At the PBE level, the (0001) surface plane of β-Ge3N4 (P63/m) (6.2 Å thick) shows a calculated smallest valence-to-conduction band gap at the same k-point of 1.152 eV.

At the PBEsol level, the (010) surface of Ga2Al2N3As (Cm) (5.1 Å film) shows a calculated band-gap energy of 1.12 eV.

According to PBEsol+D3(BJ), an arsenic substitutional on sulfur (AsS) (site 3 of 3) in Sn2S3Se (P3m1) (1 out of 12) (remark: doubtful) has a M_tot per cell of 0.035 μB and a largest on-site spin moment of 0.007 μB.

According to revPBE, Li3TlSe3 (Pm-3m) has an average volume per atom of 26.2 A^3/atom.

According to PBE+D3(BJ), W2Mo2S5Se3 (P3m1) has a lattice constant a of 3.196 angstrom and a lattice constant c of 24.73 angstrom.

At the SevenNet-l3i5 (machine-learned potential) level, ScInO3 (R3c) shows a bulk modulus B_0 of 160 GPa.

According to PBE, VW2NbO8 (Pmmm) (remark: doubtful: it includes the strain energy of another functional's geometry) has a formation enthalpy of -2.14 eV per atom.

When bulk SnO2 (rutile, P42/mnm) is measured, the band gap is 3.5 eV. At the r²SCAN level, the (100) surface plane of tetragonal rutile SnO2 (14.5 Å thick) shows a calculated band-gap energy of 2.10 eV.

According to r²SCAN, the (101) surface of Ni2TlS2 (I4/mmm) (10.7 Å film) has an average DOS within approximately ±0.2 eV of the Fermi level of 0.855 states/eV per atom.

According to GFN1-xTB (tight binding), a 2D form of WSSe has a calculated largest energy gap near the Fermi level of 2.102 eV and a calculated highest occupied to lowest unoccupied eigenvalue gap of 2.102 eV.

According to MACE-MPA-0 (machine-learned potential), Co substituting for Si (site 1 of 3) in SnSiGe2 (Pm) (1 in 6) has a substitution energy of 0.99 eV.

At the TPSS level, a neutral Bi vacancy in YRuBi (F-43m) (24-atom cell, from the pure elements) (remark: doubtful: it includes the strain energy of another functional's geometry) shows a ΔE_f of 3.26 eV.

At the r²SCAN level, the (001) surface plane of Fe4B3 (C2/c) (3.7 Å thick) (remark: doubtful: it includes the strain energy of another functional's geometry) shows a γ_surf of 3.30 J m⁻².

At the PBE+D3(BJ) level, a sheet of InGaSe2 (R3m) (1 layer) shows a calculated band-gap energy of 1.60 eV.

According to PBE0@PBE, the (11-20) surface plane of YAlN2 (P3m1) (3.4 Å thick) has a CBM depth below vacuum of 1.50 eV.

At the MACE-MPA-0 (machine-learned potential) level, a neutral As interstitial in Sb2AsS2 (C2/m) (30-atom cell, from the pure elements) shows a ΔE_f of 1.85 eV.

Experiment gives undoped Cu3AsS4 (Pmn21) a band gap of 1.24 eV. According to HSE06, a selenium substitutional on sulfur (SeS) (site 2 of 3) in enargite (Cu3AsS4) (1 out of 16) has a calculated largest energy gap near the Fermi level of 1.181 eV and a calculated highest occupied to lowest unoccupied eigenvalue gap of 0.641 eV.

At the PBE level, the (111) surface of fluorite-type CoSi2 (Fm-3m) (12.4 Å film) shows a γ_surf of 1.47 J m⁻².

According to PBEsol, the (11-20) surface plane of SrSi2 (P-3m1) (4.0 Å thick) has a γ_surf of 0.83 J m⁻².

According to LDA, a silicon substitutional on arsenic (SiAs) in BaAgAs (P63/mmc) (1 out of 8) (remark: doubtful) has a M_tot per cell of 0.104 μB and a largest on-site spin moment of 0.009 μB.

According to PBEsol, a fluorine substitutional on oxygen (FO) (site 1 of 2) in ScAl3O6 (R3) (1 out of 24) has a substitution energy of 2.75 eV.

At the PET-OMAD-S (machine-learned potential) level, Hf3AsPS3 (P-6) shows an average volume per atom of 19.3 A^3/atom.

At the vdW-DF-cx level, AuSn2 (Pbca) shows an average DOS within approximately ±0.4 eV of the Fermi level of 0.393 states/eV per atom.

According to optB88-vdW, a neutral phosphorus vacancy (VP) (4-fold site) in orthorhombic WP2 (36-atom supercell) has an average DOS within approximately ±0.4 eV of the Fermi level of 0.324 states/eV per atom.

At the PBEsol level, ZnZrO3 (R3c) shows a lattice constant a of 5.293 angstrom, a lattice constant c of 14.36 angstrom, a density of 5.852 g/cc, an avg. NN distance r_NN of 2.012 angstrom and a mean interatomic distance between zirconium and its 6 nearest neighbouring atoms of 2.103 angstrom.

Experiment gives SiO2 (amorphous) a mean surface energy of 0.27 J/m² (surface enthalpy). At the rigid-ion Morse (force field) level, the (100) surface plane of SiO2 (I41/amd) (7.1 Å thick) shows a γ_surf of 1.78 J m⁻².

At the GFN1-xTB (tight binding) level, a neutral interstitial copper atom (Cu_i) in GeSi7 (R3m) (32-atom supercell) shows a calculated highest occupied to lowest unoccupied eigenvalue gap of 0.000 eV.

At the LDA level, a neutral germanium vacancy (VGe) (next to 1 Ge and 3 Si) in Ge3Si5 (Cm) (Ge-rich environment, 32 atoms per supercell) shows a ΔE_f of 2.86 eV.

Measurements on Gd2O3 (Ia-3) find a volume of 15.70 Å³/atom (diffraction). According to PBE, A-Gd2O3 has an average volume per atom of 14.5 A^3/atom.

At the LDA level, a neutral aluminum vacancy (VAl) (site 2 of 4) in Al4P3As (Cm) (32-atom supercell) (remark: doubtful) shows a M_tot per cell of 0.082 μB and a largest on-site spin moment of 0.013 μB.

According to PBE, the (11-20) surface plane of AlBAsSb (R3m) (3.9 Å thick) has a CBM depth below vacuum of 4.00 eV.

At the PBE level, the (010) surface plane of YSc2N3 (Immm) (4.7 Å thick) shows a CBM depth below vacuum of 2.57 eV.